Simulation summary

compound	symmetry	system	functional	remark	result	measured
Li1 O2 Ti1	I4_1/amd, no. 141	-	DFT (r2SCAN)	-	average volume per atom 8.7 A^3/atom	-
Au1 Ca4 Te3	Pm-3m, no. 221	-	DFT (r2SCAN)	-	root mean square Fermi velocity 2.80 10⁵ m/s; ħω_p,a 1.76 eV; unscreened plasma frequency along b 1.76 eV; c-axis plasma frequency 1.76 eV	-
zinc-blende manganese(II) selenide	F-43m, no. 216	-	hybrid DFT (HSE06)	-	calculated bandgap energy 3.26 eV	MnSe (F-43m): band gap 3.4 eV (film)
Cu1 O6 Os1 Rb2	I4/mmm, no. 139	-	r²SCAN+U	-	E_compound − E_competing phases 118 meV per atom	-
Sc3HfTe4	P-3m1	(10-11) surface	DFT (r2SCAN)	-	E_surf 0.47 J/m^2	-
Al3 Nb1 O20 Ta2 Ti4	Cm, no. 8	-	DFT (r2SCAN)	-	mass density 5.59 g/cm^3; E_compound − E_competing phases 29 meV per atom; E_coh per atom 6.83 eV atom⁻¹	-
Pb5Ti5O14	P1	-	r²SCAN+U	-	average volume per atom 14.0 A^3/atom	-
La1 S1 Se1	P4bm, no. 100	-	DFT (r2SCAN)	-	G 41 GPa; modulus of elasticity 103 GPa	-
LiAgBeSiTe4	I-4	-	r²SCAN+rVV10	-	calculated minimum direct energy gap 1.90 eV	-
Fe4 Ni3	P-1, no. 2	(221) slab	DFT (r2SCAN)	-	E_surf 2.29 J/m^2	-
B1 N1 Nb2	Cmcm, no. 63	spin-orbit: if heavy	linear response in r²SCAN	-	electron-phonon coupling constant λ 0.58	-
Al1 O8 W3	P-1, no. 2	-	r²SCAN+U, with PBEsol+U's ε∞	-	highest zone-centre phonon wavenumber with the longitudinal-optical (LO) correction 842 cm-1; highest principal index of refraction 2.47	-
Nb1 Zr2	P-3m1, no. 164	(10-11) slab	DFT (r2SCAN)	-	work function Φ 3.60 eV	-
Lu1 P2 Ta1	P6_3/mmc, no. 194	(10-11) slab	DFT (r2SCAN)	-	work function Φ 3.79 eV	-
As1 Ca1 Co7 Hf5 Sb7 Ta1 Ti1	R3m, no. 160	temperature: 300	Boltzmann equation in the hybrid HSE06	k-mesh untested	direction-averaged lattice thermal conductivity κ_lat at room temperature from the HSE06 phonon BTE 7.79 W m⁻¹ K⁻¹; lowest principal lattice thermal conductivity κ_lat at room temperature with the HSE06 hybrid functional 2.81 W m⁻¹ K⁻¹; HSE06 anisotropy ratio (max/min) of the lattice thermal conductivity at room temperature 3.7	-
B4 Ca1 Os4	P4_2/n, no. 86	-	DFT (r2SCAN)	-	G 93 GPa; modulus of elasticity 248 GPa	-
SrCa2Co3N3	Pmmm	-	hybrid DFT (HSE06)	-	calculated minimum direct energy gap 0.70 eV	-
Pd4SbAs3	P-6m2	(11-22) surface	DFT (PBEsol)	-	work function Φ 4.74 eV	-
Co2SiP4	Fd-3m	-	DFT (r2SCAN)	-	average volume per atom 15.0 A^3/atom	-
Ag4 As1 Cl1 Se4	P4/n, no. 85	-	self-consistent phonons (a learned potential corrected by r²SCAN, on DFT's structure as the potential relaxed it when warm)	-	F_vib(600 K, SCPH, r2SCAN-corrected MLIP) -223.3 meV per atom; SCPH anharmonicity parameter σ at T = 600 K with an interatomic potential corrected to the r2SCAN level 0.44	-
Cs1 Dy1 Sb2 Te5	Pnma, no. 62	-	r²SCAN+rVV10	-	aa component of the lattice thermal conductivity tensor at room temperature (BTE with r2SCAN force constants) 0.46 W m⁻¹ K⁻¹; lattice contribution to the thermal conductivity along b at room temperature (Boltzmann transport, r2SCAN meta-GGA) 0.95 W m⁻¹ K⁻¹; lattice thermal conductivity κL in the c direction at room temperature from the phonon BTE with the r2SCAN functional 0.35 W m⁻¹ K⁻¹; κ-weighted median phonon MFP (r2SCAN, BTE, 300 K) 17.2 nm; isotope-pure κph at room temperature, averaged over directions (BTE, r2SCAN) 0.59 W m⁻¹ K⁻¹; lattice thermal conductivity along the most conductive direction at room temperature (BTE, r2SCAN) 0.95 W m⁻¹ K⁻¹	-
Ni1 O3 Ra1	P2_1/m, no. 11	-	hybrid DFT (HSE06)	-	average volume per atom 15.7 A^3/atom	-
ZnS2	Pa-3	-	hybrid DFT (HSE06)	-	calculated bandgap energy 2.51 eV	band gap 2.7 eV
Ba2Mg3CdAs4	C222	carriers: both	hybrid DFT (HSE06)	-	minimum vertical separation between the two lowest conduction bands near the CBM (HSE06, up to 5 eV) 0.03 eV; smallest principal hole effective mass (HSE06) 0.16 m0; largest principal hole effective mass (HSE06) 1.52 m0; assured HSE06 hole DOS effective mass 0.62 m0; valence band complexity factor Nv*K* from HSE06 2.0; assured p-type complexity factor at the HSE06 level 2.0	-